{"formula": "Mo4S5Se2Te", "case": "Sb at the Se position (SbSe) (site 2 of 2) in a sheet, 1 out of 8", "xc": "hybrid DFT (HSE06)", "remark": "doubtful", "ionization potential [eV]": 5.5}
{"formula": "hexagonal Zn2Sc", "sg": "P-62m", "case": "Ti at the Sc position (TiSc), 1 out of 9", "xc": "DFT (PBEsol)", "substitution energy [eV]": 0.6}
{"formula": "tetragonal Rh5Ru4", "sg": "I4/mmm", "case": "Ni at the Rh position (NiRh) (next to 8 Rh and 4 Ru), 1 out of 15", "xc": "DFT (r2SCAN)", "lattice constant a [Å]": 8.032, "lattice constant c [Å]": 3.779, "mean distance from the doped site to its 12 nearest neighbours [Å]": 2.696, "change in volume per atom [%]": -0.644}
{"formula": "monoclinic AuFeSb4", "sg": "P21/c", "case": "(010) facet, t_film = 12.8 Å", "xc": "SCAN+rVV10", "remark": "doubtful", "work function [eV]": 4.3}
{"formula": "orthorhombic BiAgCa", "sg": "Cmc21", "case": "Pt at the Ag position (PtAg), 1 out of 8", "xc": "AM05", "remark": "doubtful: it includes the strain energy of another functional's geometry", "substitution energy [eV]": -0.4}
{"formula": "LiCu2SbS4", "sg": "Pc", "xc": "DFT (PBEsol)", "density [g/cm³]": 4.056, "mean distance to the nearest neighbour [Å]": 2.294, "lattice constant a [Å]": 6.293, "lattice constant b [Å]": 6.610, "lattice constant c [Å]": 9.816, "β of the conventional cell [°]": 129.6}
{"formula": "LiNb4O6", "sg": "Pmmm", "case": "neutral Nb vacancy (site 1 of 3), 33-atom cell", "xc": "DFT (PBEsol)", "density of states within about 0.4 eV of the Fermi level [states/eV per atom]": 0.282}
{"formula": "triclinic Zr4Hf2S3", "sg": "P-1", "xc": "DFT (PBEsol)", "longitudinal speed of sound in a polycrystal [km/s]": 5.112, "transverse speed of sound in a polycrystal [km/s]": 2.594, "elastic Debye temperature [K]": 322.2}
{"formula": "tetragonal Al6Ni2CoRu3", "sg": "I4/mmm", "case": "neutral Ru on the Al site (RuAl) (8-fold site), 24-site supercell", "xc": "DFT (PBEsol)", "density of states within about 0.4 eV of the Fermi level [states/eV per atom]": 0.512, "spin polarisation near the Fermi level [%]": -2.94, "net spin moment of the cell [μB]": 0.999, "largest spin moment on one atom [μB]": 0.547}
{"formula": "orthorhombic Cu5CsSe3", "sg": "Pmma", "case": "(100) facet, t_film = 9.9 Å", "xc": "hybrid DFT (HSE06)", "calculated band gap [eV]": 1.1, "lab value": "bulk Cu5CsSe3 (Pmma): band gap = 1.4 eV (optical absorption)"}
{"formula": "cubic MnCrNb2", "sg": "Fm-3m", "xc": "DFT (r2SCAN)", "density of states within about 0.4 eV of the Fermi level [states/eV per atom]": 0.756}
{"formula": "Zn2SiO4", "sg": "I-42m", "case": "(100) surface, 9.4 Å film", "xc": "DFT (r2SCAN)", "mean distance to the nearest neighbour [Å]": 1.705, "distance between the film's outermost nuclei [Å]": 9.074, "shortest distance between two atoms [Å]": 1.596}
{"formula": "ZrS2Br2", "sg": "C2/m", "xc": "SevenNet-0+D3(BJ) (machine-learned potential)", "bulk modulus [GPa]": 22}
{"formula": "trigonal Hf2ZrS6", "sg": "P-31m", "xc": "rev-vdW-DF2", "hole mass (harmonic mean over directions) [m_e]": 0.705, "shear modulus (Hill average) [GPa]": 26.94, "Young's modulus (Hill average) [GPa]": 65.44, "elastic constant C11 [GPa]": 141.0, "elastic constant C12 [GPa]": 26.90, "elastic constant C13 [GPa]": 8.52}
{"formula": "orthorhombic Ta7YSe4", "sg": "Amm2", "case": "mid pair", "xc": "r²SCAN+D3(BJ)", "shortest distance between the two Y atoms [Å]": 3.389}
{"formula": "trigonal Cr2SbTe6", "sg": "P-31m", "case": "(11-20) facet, t_film = 3.5 Å", "xc": "hybrid DFT (HSE06)", "remark": "not the ground state", "work function [eV]": 4.8}
{"formula": "orthorhombic PdIrNb2Si2", "sg": "Pmc21", "xc": "r²SCAN+D3(BJ)-ATM", "volume [Å³ per atom]": 15}
{"formula": "trigonal Ni4Sr2GeSi", "sg": "P-3m1", "xc": "DFT (PBEsol)", "formation energy [eV per atom]": -0.5}
{"formula": "tetragonal AlNi9Ta2", "sg": "P4/mmm", "case": "neutral Al on the Ni site (AlNi) (site 4 of 4), 48-site supercell", "xc": "SG4", "density of states within about 0.4 eV of the Fermi level [states/eV per atom]": 0.831}
{"formula": "tetragonal Pd4Ca3Sr", "sg": "P4/mmm", "xc": "optPBE-vdW", "density of states within about 0.4 eV of the Fermi level [states/eV per atom]": 0.375}
{"formula": "ScNbC2", "sg": "P63/mmc", "case": "(11-20) surface, 4.8 Å film", "xc": "DFT (r2SCAN)", "density of states within about 0.2 eV of the Fermi level [states/eV per atom]": 0.477}
{"formula": "monoclinic Al2In3P5", "sg": "C2/m", "case": "(010) facet, t_film = 7.5 Å", "xc": "DFT (r2SCAN)", "work function [eV]": 4.9}
{"formula": "cubic Co6Ti2B", "sg": "Fm-3m", "xc": "DFT (PBEsol)", "elastic constant C44 [GPa]": 120.9, "largest spin moment on one atom [μB]": 0.150, "Poisson's ratio (Hill average)": 0.282, "longitudinal speed of sound in a polycrystal [km/s]": 6.830, "transverse speed of sound in a polycrystal [km/s]": 3.763, "elastic Debye temperature [K]": 569.8}
{"formula": "orthorhombic Ni3Sr2", "sg": "Immm", "xc": "DFT (LDA)", "calculated band gap [eV]": 0.0}